Calculated properties

With GGA-PBEsol, we obtain for rocksalt scandium monosulphide (space group Fm-3m, #225) a volume per atom of 17.0 Å³ per atom. Experiment gives it a volume of 17.23 Å³/atom (diffraction). With BLYP, we obtain for TiMo3N2 (titanium molybdenum nitride) (space group Imm2, #44) (remark: doubtful: it includes the strain energy of another functional's geometry) an enthalpy of formation of -0.52 eV atom⁻¹. Calculations on ZrGeSn2S4Se4 (space group P3m1, #156) with LAK yield a calculated smallest valence-to-conduction band gap at the same k-point of 0.725 eV. Calculations on Cr3Re intermetallic (space group P4/mmm, #123) with r²SCAN yield a calculated bandgap energy of 0.00 eV.